Simulation summary

CdZnAl4O8 in F-43m, uniaxially strained by +3% along [110] by MACE-MPA-0 (machine-learned potential) => volume 10.4 Å³/atom
rock-salt aluminum antimonide by WC => volume 23.1 Å³/atom [measured: AlSb (F-43m): volume = 28.86 Å³/atom (diffraction)]